First-principles data

Gd3(BO3)2F3 (space group C2/c) | r2SCAN meta-GGA | atomic volume: 12 Å³/atom
ordered KTe0.5S1.5 (space group P2_1/c) | r²SCAN+rVV10 | atomic volume: 31 Å³/atom; vs measured: volume = 31.75 Å³/atom (293 K, diffraction)
Ni6SiS2 (space group I-4m2) | r2SCAN meta-GGA | atomic volume: 12 Å³/atom
CeCoGe3 (cerium cobalt germanide) (space group I4mm) | r2SCAN meta-GGA | atomic volume: 18 Å³/atom; vs measured: volume = 18.34 Å³/atom (diffraction)
chalcopyrite CdSnP2 | HSE06 hybrid DFT | atomic volume: 25 Å³/atom
MnFeCo2P2 (manganese iron cobalt phosphide) (space group Pmc2_1) | r2SCAN meta-GGA | atomic volume: 11 Å³/atom
NaPd2Ag (space group I4/mmm) | r2SCAN meta-GGA | atomic volume: 16 Å³/atom
InSn6Se8 (indium tin selenide) (space group R-3) | r²SCAN+rVV10 | atomic volume: 29 Å³/atom
CaMg2Pt (space group Cmcm) | r²SCAN+rVV10 | atomic volume: 22 Å³/atom
Zr6ON2 (space group Pnnm) | r2SCAN meta-GGA | atomic volume: 16 Å³/atom
MgHfN2 (space group I41/amd) | HSE06 hybrid DFT | atomic volume: 11 Å³/atom
BeZnSn2As4 (space group I-4) | r²SCAN+rVV10 | atomic volume: 23 Å³/atom
Hf18Cu24Si12C (space group Amm2), no spin | r2SCAN meta-GGA | atomic volume: 15 Å³/atom
HoRh3As2 (space group C2/m) | r2SCAN meta-GGA | atomic volume: 17 Å³/atom
PbV4O9 (lead vanadium oxide) (space group P4/n) | r²SCAN+U | atomic volume: 13 Å³/atom
Sc-Cu-Ga compound Sc3Cu2Ga (space group P4/mmm) | r2SCAN meta-GGA | atomic volume: 18 Å³/atom